Calculated properties

PET-MAD-S 1.6+D3(BJ) (machine-learned potential) run on monoclinic Zr2S3Se (C2/m) (remark: without LO-TO splitting) finished: highest zone-center phonon = 328 cm-1
MACE-MPA-0 (machine-learned potential) run on orthorhombic Pd2V (Cmcm) (remark: without LO-TO splitting) finished: highest zone-center phonon = 198 cm-1
GGA-PBEsol run on Mg2Zn3S3Te2 (R3m), -1% uniaxial strain along [1-100] (remark: without LO-TO splitting) finished: highest zone-center phonon = 359 cm-1
Stillinger-Weber (force field) run on rhombohedral ZnCd3SeTe3 (R3m) (remark: without LO-TO splitting) finished: highest zone-center phonon = 287 cm-1
PET-OMat-S (machine-learned potential) run on orthorhombic WNbSiP (Imm2) (remark: without LO-TO splitting) finished: highest zone-center phonon = 397 cm-1
r²SCAN run on Sr2Sc2O5 (P4/mmm) (remark: without LO-TO splitting) finished: highest zone-center phonon = 778 cm-1
HSE12s run on monoclinic GaAlTe3 (Cc) (remark: without LO-TO splitting) finished: highest zone-center phonon = 346 cm-1
MACE-MPA-0 (machine-learned potential) run on tetragonal Nb4N5 (I4/m), +1.5% uniaxial strain along [100], other dimensions held (remark: without LO-TO splitting) finished: highest zone-center phonon = 499 cm-1
HSE run on tetragonal SnInPd2 (P4/mmm) (remark: without LO-TO splitting) finished: highest zone-center phonon = 157 cm-1
GGA-PBEsol run on hexagonal In (P63/mmc), started as P63/mmc (remark: without LO-TO splitting) finished: highest zone-center phonon = 118 cm-1
GGA-PBEsol run on Pd3In (Pm-3m), +1.5% biaxial strain in the (111) plane, other dimensions held (remark: without LO-TO splitting) finished: highest zone-center phonon = 190 cm-1
r²SCAN run on trigonal TlPbCsCl6 (P312), +2% biaxial strain in the (11-20) plane (remark: without LO-TO splitting) finished: highest zone-center phonon = 238 cm-1
GGA-PBEsol run on tetragonal AlP (P42/mnm) (remark: without LO-TO splitting) finished: highest zone-center phonon = 460 cm-1
PET-OMAD-S (machine-learned potential) run on tetragonal MgNa2GeSe4 (I-4), at 1 GPa (remark: doubtful: it relaxed to a cell whose proportions differ from the given one's by over 8%; without LO-TO splitting) finished: highest zone-center phonon = 320 cm-1
r²SCAN run on rhombohedral Al5P4As (R3m) (remark: without LO-TO splitting) finished: highest zone-center phonon = 477 cm-1
GGA-PBEsol run on rhombohedral ZnCdTe2 (R3m) (remark: without LO-TO splitting) finished: highest zone-center phonon = 185 cm-1
PET-OMAD-S (machine-learned potential) run on trigonal NbTa2V3C6 (P-3m1) (remark: without LO-TO splitting) finished: highest zone-center phonon = 701 cm-1
MACE-MPA-0 (machine-learned potential) run on tetragonal Al2PtNi (P4/mmm), on the lattice of RuPtAl2 (remark: without LO-TO splitting) finished: highest zone-center phonon = 291 cm-1
GGA-PBEsol run on tetragonal NiMnTiHf (P4mm) (remark: without LO-TO splitting) finished: highest zone-center phonon = 314 cm-1
r²SCAN run on tetragonal CuRhIn4 (I422) (remark: without LO-TO splitting) finished: highest zone-center phonon = 207 cm-1
HSE run on Cs2AgIrCl6 (P-3m1) (remark: without LO-TO splitting) finished: highest zone-center phonon = 313 cm-1
r²SCAN run on NaMgBN2 (I-4m2), -0.75% uniaxial strain along [001] (remark: without LO-TO splitting) finished: highest zone-center phonon = 1714 cm-1
GGA-PBEsol run on tetragonal HfBa2Se4 (I4/mmm), +1.5% biaxial strain in the (001) plane, other dimensions held (remark: without LO-TO splitting) finished: highest zone-center phonon = 220 cm-1
GGA-PBEsol run on AgSO4 (P-1), +3% biaxial strain in the (010) plane, other dimensions held (remark: without LO-TO splitting) finished: highest zone-center phonon = 1075 cm-1 [observed: unstrained AgSO4 (beta, monoclinic CuSO4-related, P21/c): highest zone-centre phonon = 1184 cm⁻¹ (powder, Raman spectroscopy)]